First-principles data

Within r²SCAN+D3(BJ), C20H12N4S4 (C2/c) (under 2 GPa pressure) is found to have a volume of 9.8 Å³ per atom. Measurements on C20H12N4S4 (C2/c) at ambient pressure find a volume of 11.37 Å³/atom (293 K, diffraction).

In3Al2P2N2As (Pm) (under uniaxial strain of +2% in the [001] direction) was studied in SG4, where its volume equals 19.4 Å³ per atom.

Within EAM (force field), PdCo2Pt5Ni2 (P2/m) (under uniaxial strain of -1% in the [100] direction) is found to have a volume of 13.2 Å³ per atom.

PbZn4Se2Te3 (C2/m) (under 1.5 GPa pressure) was studied in r²SCAN, where its volume equals 23.0 Å³ per atom.

vanadium(IV) selenide (P4_2/mnm) was studied in r²SCAN (remark: doubtful: it relaxed to a cell whose proportions differ from the given one's by over 8%), where its volume equals 21.5 Å³ per atom.

CrAg3Te4 (Imm2) was studied in PBEsol, where its volume equals 27.3 Å³ per atom.

NaSrSnNbO6 (F-43m) was studied in HSE06, where its volume equals 12.8 Å³ per atom.

Within PBEsol, Ag3HfF7 (Cm) is found to have a volume of 14.3 Å³ per atom.

Within PET-OMAD-S (machine-learned potential), In4Bi (C2/m) is found to have a volume of 26.9 Å³ per atom.

Within MACE-MPA-0 (machine-learned potential), Co2PdSi2 (P4/mbm) ((100) in-plane biaxial strain of -2.4%) is found to have a volume of 11.4 Å³ per atom.

Within rev-vdW-DF2, Mo3VS8 (P-6m2) is found to have a volume of 17.6 Å³ per atom.

Sr5CaO6 (C2/m) ((010) in-plane biaxial strain of -1%) was studied in rigid-ion Morse (force field), where its volume equals 16.2 Å³ per atom.